Compound; Symmetry; measured; Theory; Remark; Result
PbMo6Se6S2; P-1; -; derived from a Pourbaix diagram (r²SCAN, with tabulated energies of ions and oxides); -; highest energy above the Pourbaix hull per Mo atom at pH 0 for potentials from −0.2 to 0.2 V 0.68 eV
MnFe(BO₃)(CO₃); P2/c; -; r²SCAN+U; -; average volume per atom 10 Å³/atom
ZrFe₂Si₂; I4/mmm; -; DFT-PBE; -; magnetic moment 0.0 Bohr magnetons per atom
rhombohedral lead zirconium oxide; R3c; -; DFT-r2SCAN; -; "shear modulus 55 GPa; E-modulus 135 GPa"
GdIrAgH₆; F4̄3m; -; DFT-r2SCAN; the magnetic order is undecided; "highest magnetic moment on any atom 6.88 μB; saturation magnetisation μ_0M_s 0.00 T; absolute value of the spin polarization at EF 0.0 %; energy change from FM to the most stable non-FM ordering -2 meV per magnetic atom"
RbSrCaCl₅; Ima2; -; r²SCAN+rVV10, harmonic; -; "lowest zone-centre optical mode frequency calculated with r2SCAN (negative if imaginary) 54 cm^-1; r2SCAN maximum zone-center phonon frequency without the nonanalytic correction 267 cm^-1; lowest cell-doubling phonon frequency (r2SCAN, negative if imaginary) 37 cm^-1; wavenumber of the largest imaginary mode at the r²SCAN level (written as negative, 0 if absent) 0 cm^-1; highest r2SCAN phonon frequency 281 cm^-1; ⟨ωph⟩ (r2SCAN) 139 cm^-1"
lithium metaantimonate; C2/m; LiSbO3 (Pnna): volume = 10.78 Å³/atom (diffraction); DFT-HSE06; -; average volume per atom 12 Å³/atom
MnFeF6; C2/c; -; DFT-r2SCAN; -; computed lowest direct bandgap 1.14 eV
V₂O₂N; Cc; -; DFT-r2SCAN; -; formation energy from the elements -2.1 eV atom⁻¹
CaGdTi2O6; Pmn21; -; DFT-r2SCAN; -; formation energy from the elements -3.5 eV atom⁻¹
LaPtGa; P213; -; DFT-r2SCAN; -; computed E_gap 0.0 eV
TlInSnS4; Pmma; -; DFT-r2SCAN; -; "energy release (−ΔE) on reactive uptake of O₂ 4.00 eV per molecule; O₂ uptake by weight in the first reaction step 5.7 %"